Calculations on AgSn3Te4 in Pm-3m with DFT-r2SCAN yield a volume of 30.1 Å³/atom.
With r2SCAN+rVV10, we obtain for Ba₃SrO₈ in C2/m a volume of 15.7 Å³/atom.
Calculations on IrCaO₄ in P2₁ with DFT-r2SCAN yield a volume of 12.2 Å³/atom.
Calculations on Mg₁₀Li₄Na₂O₁₃ in R3̄m with r2SCAN+rVV10 yield a volume of 9.9 Å³/atom.
Calculations on Sn₂Zn₂MgLiNaS₈ in P4̄ with DFT-r2SCAN yield a volume of 23.2 Å³/atom.
Calculations on Se4O7 in P21 with DFT-r2SCAN yield a volume of 16.1 Å³/atom.
Calculations on Hf₃TiGe₇TcF₃₂ in Cm with r2SCAN+rVV10 yield a volume of 14.9 Å³/atom.
Calculations on ReMo₁₁Al₈N₂₄ in Pmm2 with DFT-r2SCAN yield a volume of 9.7 Å³/atom.
Calculations on Ti₂Bi₂TlNaO₈ in P2₁ with r2SCAN+rVV10 yield a volume of 14.1 Å³/atom.
Calculations on V₂CrAlO₆ in R3 with DFT-HSE06 yield a volume of 9.6 Å³/atom.
With PBE0, we obtain for Pa₄CuTl₁₁F₃₂ in Pm a volume of 20.0 Å³/atom.
With r2SCAN+rVV10, we obtain for Li8Zn4GaGe2VS16 in I-4 a volume of 19.8 Å³/atom.
Calculations on InAsSe₃ in P2₁/m with r2SCAN+rVV10 yield a volume of 24.6 Å³/atom.
With HSE06+D3, we obtain for InAsS₄ in I4̄ a volume of 24.3 Å³/atom.
Calculations on IrReMo₂ in P2₁/m (spin-unpolarized) with DFT-r2SCAN yield a volume of 15.1 Å³/atom.
Calculations on Ta₆Hf₂₀KC₂₄Se₄ in P2/m with DFT-r2SCAN yield a volume of 13.7 Å³/atom.
With DFT-r2SCAN, we obtain for Ca5Ge4 in Pnma a volume of 26.1 Å³/atom.
Calculations on InRh₂P₂ in I4/mmm with r2SCAN+rVV10 yield a volume of 19.2 Å³/atom.
With DFT-HSE06, we obtain for Mg₂K₂AsP in Pmna a volume of 25.9 Å³/atom.
Calculations on UO2(SeO3) in C2/c with r2SCAN+D4 yield a volume of 16.6 Å³/atom. In experiments on UO2(SeO3) (P21/m), the volume is 15.22 Å³/atom (diffraction).
Calculations on Mo₇CrTlRb₇Sb₈O₄₈ in Cm with DFT-r2SCAN yield a volume of 15.2 Å³/atom.
Calculations on TaRbTeO₆ in Imma with DFT-r2SCAN yield a volume of 15.1 Å³/atom.
Calculations on Ta₂SrSb₂O₉ in R32 with DFT-r2SCAN yield a volume of 16.6 Å³/atom.
Calculations on Cd₂Ca₈As₂S₇ in R3̄m with r2SCAN+rVV10 yield a volume of 23.2 Å³/atom.
With DFT-r2SCAN, we obtain for Y5Pd14 in C2/m a volume of 17.9 Å³/atom.
With DFT-r2SCAN, we obtain for Ba3YIn2O4 in P21/m a volume of 22.8 Å³/atom.
Calculations on Zn₂NH₂F₃ in P222₁ with HSEsol yield a volume of 12.7 Å³/atom.
With DFT-r2SCAN, we obtain for Zn₃Li₄S₅ in R3m a volume of 17.0 Å³/atom.
With DFT-r2SCAN, we obtain for Sn₃Gd in Pm3̄m a volume of 26.0 Å³/atom. As measured, it has a volume of 25.46 Å³/atom (diffraction).
Calculations on K6O(SO4)2 in Fm-3m with DFT-HSE06 yield a volume of 18.6 Å³/atom.
With r2SCAN+rVV10, we obtain for CdBiSb in P1 a volume of 29.0 Å³/atom.
Calculations on InV6Se8 in P-3 with DFT-r2SCAN yield a volume of 20.2 Å³/atom.